{"compound": "Ga3 In1 N4", "space_group": "P4̄m2", "method": "PBEsol on HSE06 bands+SOC", "electron mobility at 300 K (mean over directions) [cm²/(V s)]": 1847, "electron mobility at 300 K (in the basal plane) [cm²/(V s)]": 1815, "electron mobility at 300 K (along c) [cm²/(V s)]": 1912, "electron mobility at 300 K (along the stress) [cm²/(V s)]": 1815, "electron mobility at 300 K (across the stress, on average) [cm²/(V s)]": 1864, "hole mobility at 300 K (mean over directions) [cm²/(V s)]": 71.57}
{"compound": "B3As2Sb", "space_group": "I-4m2", "system": "-1% biaxial strain in the (001) plane", "method": "PBEsol on HSE06 bands+SOC", "electron mobility at 300 K (mean over directions) [cm²/(V s)]": 1208, "electron mobility at 300 K (in the strained plane, on average) [cm²/(V s)]": 952.8, "electron mobility at 300 K (normal to the strained plane) [cm²/(V s)]": 1718, "hole mobility at 300 K (mean over directions) [cm²/(V s)]": 5875, "hole mobility at 300 K (in the strained plane, on average) [cm²/(V s)]": 5485, "hole mobility at 300 K (normal to the strained plane) [cm²/(V s)]": 6656}
{"compound": "Al1 In1 N2", "space_group": "R3m", "system": "-1.5% biaxial strain in the (10-10) plane", "method": "PBEsol on HSE06 bands+SOC", "electron mobility at 300 K (mean over directions) [cm²/(V s)]": 1268, "electron mobility at 300 K (in the strained plane, on average) [cm²/(V s)]": 1289, "electron mobility at 300 K (normal to the strained plane) [cm²/(V s)]": 1226, "hole mobility at 300 K (mean over directions) [cm²/(V s)]": 83.80, "hole mobility at 300 K (in the strained plane, on average) [cm²/(V s)]": 103.3, "hole mobility at 300 K (normal to the strained plane) [cm²/(V s)]": 44.84}
{"compound": "Al1 B1 P2", "space_group": "R3m", "method": "PBEsol on HSE06 bands+SOC", "electron mobility at 300 K (mean over directions) [cm²/(V s)]": 537.8, "electron mobility at 300 K (in the basal plane) [cm²/(V s)]": 475.4}
{"compound": "LiZrRhSn", "space_group": "F-43m", "system": "-0.75% biaxial strain in the (001) plane", "method": "PBEsol on HSE06 bands+SOC", "electron mobility at 300 K (mean over directions) [cm²/(V s)]": 12.29, "electron mobility at 300 K (in the strained plane, on average) [cm²/(V s)]": 12.83, "electron mobility at 300 K (normal to the strained plane) [cm²/(V s)]": 11.21, "hole mobility at 300 K (mean over directions) [cm²/(V s)]": 26.61, "hole mobility at 300 K (in the strained plane, on average) [cm²/(V s)]": 28.06, "hole mobility at 300 K (normal to the strained plane) [cm²/(V s)]": 23.70}
{"compound": "Al2PAs", "space_group": "P-4m2", "system": "at 2 GPa", "method": "PBEsol on HSE06 bands+SOC", "electron mobility at 300 K (mean over directions) [cm²/(V s)]": 745.1, "electron mobility at 300 K (in the basal plane) [cm²/(V s)]": 622.3, "electron mobility at 300 K (along c) [cm²/(V s)]": 990.6, "hole mobility at 300 K (mean over directions) [cm²/(V s)]": 171.2, "hole mobility at 300 K (in the basal plane) [cm²/(V s)]": 179.0}
{"compound": "ScPdP", "space_group": "F-43m", "method": "PBEsol on HSE06 bands+SOC", "electron mobility at 300 K (mean over directions) [cm²/(V s)]": 60.87, "hole mobility at 300 K (mean over directions) [cm²/(V s)]": 710.7}
{"compound": "wurtzite AlP", "space_group": "P63mc", "system": "+1% biaxial strain in the (0001) plane", "measured": "unstrained AlP (F-43m): electron mobility 80 cm²/(V s) (295 K, Hall mobility)", "method": "PBEsol on HSE06 bands+SOC", "electron mobility at 300 K (mean over directions) [cm²/(V s)]": 317.2, "electron mobility at 300 K (in the strained plane, on average) [cm²/(V s)]": 410.8, "electron mobility at 300 K (normal to the strained plane) [cm²/(V s)]": 129.9, "hole mobility at 300 K (mean over directions) [cm²/(V s)]": 94.07, "hole mobility at 300 K (in the strained plane, on average) [cm²/(V s)]": 93.42, "hole mobility at 300 K (normal to the strained plane) [cm²/(V s)]": 95.37}
{"compound": "cassiterite (tin dioxide)", "system": "-2% uniaxial strain along [001]", "measured": "unstrained SnO2 (rutile, P42/mnm): electron mobility 240 cm²/(V s) (single crystal, 300 K, Hall mobility)", "method": "PBEsol on HSE06 bands+SOC", "electron mobility at 300 K (mean over directions) [cm²/(V s)]": 344.7, "electron mobility at 300 K (along the stress) [cm²/(V s)]": 443.0, "electron mobility at 300 K (across the stress, on average) [cm²/(V s)]": 295.6}
{"compound": "full-Heusler Ba₂AuSb", "method": "PBEsol on HSE06 bands+SOC", "electron mobility at 300 K (mean over directions) [cm²/(V s)]": 334.8, "electron mobility at 300 K (in the strained plane, on average) [cm²/(V s)]": 334.8, "electron mobility at 300 K (normal to the strained plane) [cm²/(V s)]": 334.8, "hole mobility at 300 K (mean over directions) [cm²/(V s)]": 133.3, "hole mobility at 300 K (in the strained plane, on average) [cm²/(V s)]": 133.3, "hole mobility at 300 K (normal to the strained plane) [cm²/(V s)]": 133.3}
{"compound": "Al1 P1 S1 Zn1", "space_group": "R3m", "method": "PBEsol on HSE06 bands+SOC", "remark": "doubtful", "electron mobility at 300 K (mean over directions) [cm²/(V s)]": 199.6, "electron mobility at 300 K (in the basal plane) [cm²/(V s)]": 202.8, "electron mobility at 300 K (along c) [cm²/(V s)]": 193.2, "electron mobility at 300 K (in the strained plane, on average) [cm²/(V s)]": 198.0, "electron mobility at 300 K (normal to the strained plane) [cm²/(V s)]": 202.8, "hole mobility at 300 K (mean over directions) [cm²/(V s)]": 67.19}
{"compound": "sphalerite zinc telluride", "system": "-1.2% uniaxial strain along [001]", "measured": "ZnTe (F-43m): hole mobility 0.01 m²/(V s) (300 K, p-type); unstrained ZnTe (F-43m): electron mobility 340 cm²/(V s) (298 K)", "method": "PBEsol on HSE06 bands+SOC", "electron mobility at 300 K (mean over directions) [cm²/(V s)]": 1243, "electron mobility at 300 K (along the stress) [cm²/(V s)]": 1235, "electron mobility at 300 K (across the stress, on average) [cm²/(V s)]": 1247, "hole mobility at 300 K (mean over directions) [cm²/(V s)]": 160.0, "hole mobility at 300 K (along the stress) [cm²/(V s)]": 183.2, "hole mobility at 300 K (across the stress, on average) [cm²/(V s)]": 148.4}
{"compound": "Al2 Ga1 N4 Sc1", "space_group": "Pm", "system": "-0.5% biaxial strain in the (100) plane", "method": "PBEsol on HSE06 bands+SOC", "electron mobility at 300 K (mean over directions) [cm²/(V s)]": 568.9, "electron mobility at 300 K (in the strained plane, on average) [cm²/(V s)]": 694.9, "electron mobility at 300 K (normal to the strained plane) [cm²/(V s)]": 316.9}
{"compound": "rock salt strontium selenide", "system": "-3.6% biaxial strain in the (001) plane", "method": "PBEsol on HSE06 bands+SOC", "electron mobility at 300 K (mean over directions) [cm²/(V s)]": 59.65, "electron mobility at 300 K (in the strained plane, on average) [cm²/(V s)]": 60.16, "electron mobility at 300 K (normal to the strained plane) [cm²/(V s)]": 58.63, "hole mobility at 300 K (mean over directions) [cm²/(V s)]": 34.76, "hole mobility at 300 K (in the strained plane, on average) [cm²/(V s)]": 43.14, "hole mobility at 300 K (normal to the strained plane) [cm²/(V s)]": 18.01}
{"compound": "P1 Pd1 Y1", "space_group": "F4̄3m", "method": "PBEsol on HSE06 bands+SOC", "electron mobility at 300 K (mean over directions) [cm²/(V s)]": 76.50, "hole mobility at 300 K (mean over directions) [cm²/(V s)]": 789.3}
{"compound": "germanium disulfide-II", "method": "PBEsol on HSE06 bands+SOC", "electron mobility at 300 K (mean over directions) [cm²/(V s)]": 22.89, "electron mobility at 300 K (in the basal plane) [cm²/(V s)]": 19.56, "electron mobility at 300 K (along c) [cm²/(V s)]": 29.54, "hole mobility at 300 K (mean over directions) [cm²/(V s)]": 34.00, "hole mobility at 300 K (in the basal plane) [cm²/(V s)]": 29.27, "hole mobility at 300 K (along c) [cm²/(V s)]": 43.45}
{"compound": "Al1 O1 P1 S3", "space_group": "P1", "method": "PBEsol on HSE06 bands+SOC", "electron mobility at 300 K (mean over directions) [cm²/(V s)]": 14.95}
{"compound": "Al3 As4 In1", "space_group": "P4̄3m", "method": "PBEsol on HSE06 bands+SOC", "electron mobility at 300 K (mean over directions) [cm²/(V s)]": 347.5, "hole mobility at 300 K (mean over directions) [cm²/(V s)]": 145.5}
{"compound": "In1 N4 Sc1 Y2", "space_group": "Cmmm", "system": "at 7.5 GPa", "method": "PBEsol on HSE06 bands+SOC", "remark": "doubtful", "electron mobility at 300 K (mean over directions) [cm²/(V s)]": 326.0, "hole mobility at 300 K (mean over directions) [cm²/(V s)]": 99.69}
{"compound": "Ge1 Hf1 O3", "space_group": "R3m", "method": "PBEsol on HSE06 bands+SOC", "electron mobility at 300 K (mean over directions) [cm²/(V s)]": 51.44, "electron mobility at 300 K (in the basal plane) [cm²/(V s)]": 52.27, "electron mobility at 300 K (along c) [cm²/(V s)]": 49.78}
{"compound": "Ge1 Li1 Pd1 Y1", "space_group": "F4̄3m", "method": "PBEsol on HSE06 bands+SOC", "electron mobility at 300 K (mean over directions) [cm²/(V s)]": 116.0, "hole mobility at 300 K (mean over directions) [cm²/(V s)]": 327.1}
{"compound": "Si3 Sn1", "space_group": "P4̄m2", "system": "-1.5% uniaxial strain along [100]", "method": "PBEsol on HSE06 bands+SOC", "remark": "doubtful", "electron mobility at 300 K (mean over directions) [cm²/(V s)]": 1894, "electron mobility at 300 K (along the stress) [cm²/(V s)]": 1307, "electron mobility at 300 K (across the stress, on average) [cm²/(V s)]": 2187, "hole mobility at 300 K (mean over directions) [cm²/(V s)]": 2418, "hole mobility at 300 K (along the stress) [cm²/(V s)]": 4719, "hole mobility at 300 K (across the stress, on average) [cm²/(V s)]": 1267}
{"compound": "zinc oxide", "space_group": "I4cm", "system": "-1.5% biaxial strain in the (110) plane", "measured": "ZnO (wurtzite, P63mc): electron mobility 205 cm²/(V s) (single crystal, 298 K, Hall mobility, n-type, grown by chemical vapour transport)", "method": "PBEsol on HSE06 bands+SOC", "electron mobility at 300 K (mean over directions) [cm²/(V s)]": 190.4, "electron mobility at 300 K (in the strained plane, on average) [cm²/(V s)]": 181.4, "electron mobility at 300 K (normal to the strained plane) [cm²/(V s)]": 208.4}
{"compound": "Al1 In2 N3", "space_group": "I4̄m2", "method": "PBEsol on HSE06 bands+SOC", "electron mobility at 300 K (mean over directions) [cm²/(V s)]": 1578, "electron mobility at 300 K (in the basal plane) [cm²/(V s)]": 1667, "electron mobility at 300 K (along c) [cm²/(V s)]": 1402, "electron mobility at 300 K (in the strained plane, on average) [cm²/(V s)]": 1667, "electron mobility at 300 K (normal to the strained plane) [cm²/(V s)]": 1402, "hole mobility at 300 K (mean over directions) [cm²/(V s)]": 78.45}